Computed values

Within r2SCAN, the (100) surface of magnesium zirconium nitride Mg₂Zr₃N₅ in No. 65 is found to have a vacuum work function of 2.38 eV.
ZnIn₆Al₂GeN₁₀ in No. 1 was studied in r2SCAN, where its volume per atom equals 13.6 Å3/atom.
Mg2SnTe4 in I-4 (compare: mixture) was studied in RPBE against the same mixture relaxed again, where its RPBE energy relative to the mixture of competing phases equals 26 meV/atom.
Ga₇SiCN₇ in No. 160 was studied in r2SCAN, where its hydrogenic donor ionization energy E_D equals 28.4 meV, its effective donor Bohr radius a_D equals 24.1 Å and its static relative permittivity ε_r screening a point charge equals 10.5.
Within r2SCAN, a hydrogen interstitial defect (Hᵢ) in intermetallic ZrGa₃ in No. 139 is found to have a binding energy for single-H insertion of -0.37 eV, a change in cell volume induced by one extra hydrogen atom of 2.8 Å³ and a change in total magnetic moment of the cell on adding one H atom of 0.00 μB.
CsAs₂S₃ in No. 44 was studied in r2SCAN+rVV10, where its shear modulus G equals 3 GPa and its Young's modulus (Y) equals 7 GPa.
Within HSE06, YSbCl₃ in No. 147 is found to have a calculated E_g^dir of 1.46 eV.
CoBO₃ in No. 167 was studied in r2SCAN, where its shear modulus G equals 162 GPa and its Young's modulus (Y) equals 397 GPa.
Within r2SCAN, Cu3Ga in Pmmn is found to have a bulk modulus B_0 of 150 GPa.
Within r2SCANh, K₁₅MgIn₁₅SnO₃₂ in No. 8 is found to have a calculated E_g^SOC of 3.14 eV, a crystallographic density D_x of 5.35 g/cm³ and a decomposition energy ΔE_d (compound minus competing phases) of 29 meV/atom.
The (100) surface of thallium titanium oxide Tl₂Ti₅O₁₁ in No. 11 was studied in r2SCAN+U, where its surface energy equals 0.03 J/m^2.
Within r2SCAN+rVV10, the scandium gallium sulfide ScGaS₃ in No. 159 is found to have an exfoliation energy per unit area without the van der Waals term of 7.9 meV/Å².
Zr₆N₇Te₂ in No. 164 was studied in r2SCAN, where its formation energy per atom equals -1.60 eV per atom.
intermetallic Mo₂IrPt in No. 51 was studied in r2SCAN, where its formation energy per atom equals -0.36 eV per atom.
Within r2SCAN, Na3Ge3TaSi2O14 in P1 is found to have a formation energy per atom of -2.38 eV per atom.
chalcopyrite cadmium silicon arsenide was studied in DD-RSH-CAM with spin-orbit coupling, where its calculated band gap E_g equals 1.46 eV. In experiments on it, the band gap is 1.6 eV.
A hydrogen interstitial defect (Hᵢ) in In₃SnTe₃I₂ in No. 156 was studied in r2SCAN+rVV10, against HSE06's band edges, where its E_f(H_i⁺, E_F = E_VBM) equals 1.44 eV.
intermetallic PdPtBi₂ in No. 164 was studied in r2SCAN, where its bulk modulus B_0 equals 107 GPa.
Within PBEsol, NaNbO2 in R-3m is found to have a volume per atom of 10.8 Å3/atom. Experimentally, NaNbO2 (P63/mmc) has a volume of 11.01 Å³/atom (diffraction).
Within r2SCAN, MoGeSi in Cmcm is found to have a crystallographic density D_x of 7.67 g/cm³, a decomposition energy ΔE_d (compound minus competing phases) of 58 meV/atom, a cohesive energy per atom of 4.98 eV per atom and a density of states at the Fermi level of 0.07 per eV per atom.
MAX-phase Sc₂GaC was studied in r2SCAN, where its crystallographic density D_x equals 4.13 g/cm³, its decomposition energy ΔE_d (compound minus competing phases) equals 70 meV/atom, its cohesive energy per atom equals 5.25 eV per atom and its density of states at the Fermi level equals 0.56 per eV per atom.
The (101) surface of intermetallic TaCo₄Al₃ in No. 139 was studied in r2SCAN, where its vacuum work function equals 4.52 eV.
The (210) surface of RhAs in Pnma was studied in r2SCAN+rVV10, where its vacuum work function equals 5.05 eV.
Within r2SCAN, the (202̄5) surface of AgMg₂₆Se₂₆At in No. 160 (remark: may be polar) is found to have a surface energy of 0.66 J/m^2.